First-principles data

Task: estimate the PBEsol result for GaScLaN3 (space group I4mm) (in the unit cell of YScGaN3).
Answer: mean distance to the nearest neighbour 2.046 Å and mean distance from the La site to its 6 nearest neighbours 2.378 Å

Task: estimate the PBEsol result for In3HfN4 (space group Pm-3m) (in the unit cell of HfTi3N4).
Answer: mean distance to the nearest neighbour 2.149 Å and mean distance from the In site to its 6 nearest neighbours 2.149 Å

Task: estimate the PBE result for Zr4C3N (space group R-3m) (in the unit cell of Ti4C3N).
Answer: mean distance to the nearest neighbour 2.145 Å and mean distance from the Zr site to its 6 nearest neighbours 2.157 Å

Task: estimate the PBEsol result for perovskite-type NbRbO3 (space group Amm2) (under uniaxial strain of +2.4% in the [001] direction) (remark: doubtful).
Answer: mean distance to the nearest neighbour 2.078 Å and shortest distance from O to its first shell of neighbours 1.855 Å

Task: estimate the PBE result for PdRb2Cl4 (space group P4/mmm) (+2.4% equibiaxial strain in (001), other strain components zero).
Answer: mean distance to the nearest neighbour 2.664 Å, shortest distance from Pd to its first shell of neighbours 2.339 Å and longest distance from Pd to its first shell of neighbours 2.339 Å

Q: What does PBEsol give for SnNb3 (space group Pm-3m) ([001]–[110] shear strain: +2.4%)?
A: The mean distance to the nearest neighbour is 2.925 Å, the shortest distance from Sn to its first shell of neighbours is 2.925 Å and the longest distance from Sn to its first shell of neighbours is 2.975 Å.

Q: What does PBE give for CuMgPBr (space group Pmm2) (in the unit cell of MgCuPI)?
A: The mean distance to the nearest neighbour is 2.413 Å and the mean distance from the Br site to its 4 nearest neighbours is 2.811 Å.

Q: What does PBE give for PbAuPr (space group P63/mmc) (in the unit cell of PrAuSn)?
A: The mean distance to the nearest neighbour is 2.962 Å and the mean distance from the Pb site to its 3 nearest neighbours is 2.745 Å.

Task: estimate the PBEsol result for ZnB4Ge (space group Pmmm) (on the lattice of ZnB4Sn).
Answer: mean distance to the nearest neighbour 2.050 Å and mean distance from the Ge site to its 12 nearest neighbours 2.608 Å

Q: What does PBE give for NbMo (space group P4/mmm) (in the unit cell of MoNi)?
A: The mean distance to the nearest neighbour is 2.634 Å and the mean distance from the Nb site to its 12 nearest neighbours is 2.653 Å.

Q: What does r2SCAN give for a nanosheet of BiGe2SbS5 (+1.5% equibiaxial in-plane strain)?
A: The mean distance to the nearest neighbour is 2.717 Å, the height between the outermost atoms is 12.63 Å, the shortest distance from S to its first shell of neighbours is 2.671 Å and the longest distance from S to its first shell of neighbours is 2.988 Å.

Q: What does PBEsol give for TeO2 (space group P42/mnm)?
A: The mean distance to the nearest neighbour is 2.156 Å, the lattice constant a is 5.047 Å, the lattice constant c is 3.388 Å and the shortest distance from Te to another atom is 2.156 Å.
In the lab, TeO2 (P42/mnm) shows a = 4.799, c = 3.778 Å (diffraction).

Task: estimate the PBE+D3(BJ) result for CuSe (space group P4/nmm) (+1.6% [110] uniaxial strain, lateral dimensions fixed).
Answer: mean distance to the nearest neighbour 2.428 Å, shortest distance from Cu to its first shell of neighbours 2.428 Å and longest distance from Cu to its first shell of neighbours 2.665 Å

Q: What does r2SCAN give for NbN (space group P63/mmc) (in the unit cell of HfN)?
A: The mean distance to the nearest neighbour is 2.259 Å and the mean distance from the Nb site to its 6 nearest neighbours is 2.259 Å.

Task: estimate the r2SCAN result for In8AsPSb6 (space group Imm2) (+1.5% [100] uniaxial strain, lateral dimensions fixed).
Answer: mean distance to the nearest neighbour 2.734 Å, shortest distance from Sb to its first shell of neighbours 2.797 Å and longest distance from Sb to its first shell of neighbours 2.866 Å

Q: What does rev-vdW-DF2 give for a nanosheet of GeSb2Se2Te2 (+3.6% equibiaxial in-plane strain)?
A: The mean distance to the nearest neighbour is 2.907 Å, the height between the outermost atoms is 10.47 Å, the shortest distance from Se to its first shell of neighbours is 2.711 Å and the longest distance from Se to its first shell of neighbours is 2.859 Å.